{"formula": "YMg2SbO6", "sg": "R3", "xc": "HSE06+BSE", "binding energy of the lowest direct exciton [eV]": 1.011, "energy of the lowest bright exciton [eV]": 4.657, "refractive index at 589 nm with excitons": 1.951}
{"formula": "Mn₂AlGe", "sg": "I4mm", "case": "uniaxial strain ε = +2% along [110]", "xc": "HSE", "volume [Å³/atom]": 13.3}
{"formula": "ordered Cd₀.₂Hg₀.₄Zn₀.₄Te", "sg": "R3m", "xc": "Stillinger-Weber (force field)", "volume [Å³/atom]": 31.5}
{"formula": "CdLa₂N₂", "sg": "I4/mmm", "xc": "PET-MAD-S 1.6 (machine-learned potential)", "remark": "doubtful: it relaxed to a cell whose proportions differ from the given one's by over 8%", "elastic constant C44 [GPa]": 39.26, "Poisson's ratio (Hill average)": 0.230, "longitudinal speed of sound in a polycrystal [km/s]": 4.261, "transverse speed of sound in a polycrystal [km/s]": 2.523, "elastic Debye temperature [K]": 305.8}
{"formula": "LuZr₃Al₈", "sg": "P3m1", "xc": "HSE", "volume [Å³/atom]": 18.0}
{"formula": "D019 WIr₃", "sg": "P6₃/mmc", "xc": "PET-OMat-S (machine-learned potential)", "volume [Å³/atom]": 14.7, "expt.": "volume = 14.35 Å³/atom (diffraction)"}
{"formula": "YAlB", "sg": "Cmcm", "case": "lattice fixed to that of YAlC", "xc": "r²SCAN", "mean distance to the nearest neighbour [Å]": 2.227, "mean distance from the B site to its 2 nearest neighbours [Å]": 2.076}
{"formula": "Mg2Sb3As", "sg": "C2", "xc": "HSE", "density [g/cm³]": 4.643, "mean distance to the nearest neighbour [Å]": 2.688, "lattice constant a [Å]": 9.517, "lattice constant b [Å]": 8.679, "lattice constant c [Å]": 4.901, "β of the conventional cell [°]": 120.2}
{"formula": "Mg3TaN3", "sg": "Cmcm", "case": "-2% biaxial strain in the (100) plane", "xc": "MACE-MPA-0 (machine-learned potential)", "remark": "without LO-TO splitting", "highest zone-center phonon [cm-1]": 789}
{"formula": "BaAu₂ZnGa", "sg": "I4̄m2", "xc": "GGA-PBEsol", "lowest optical phonon at the zone centre (negative if imaginary) [cm⁻¹]": 53.76, "resistivity from phonons at 300 K (in the basal plane) [μΩ cm]": 25.63, "resistivity from phonons at 300 K (along c) [μΩ cm]": 66.92, "electron-phonon coupling constant λ": 0.573, "electrons' mean free path at 300 K [nm]": 5.092}
{"formula": "ordered CdSn₀.₅Ge₀.₅P₂", "sg": "I4̄", "xc": "HSE", "formation energy [eV/atom]": -0.16}
{"formula": "BaAu2SnS2Se2", "sg": "C2", "xc": "HSE", "calculated smallest direct gap [eV]": 2.058}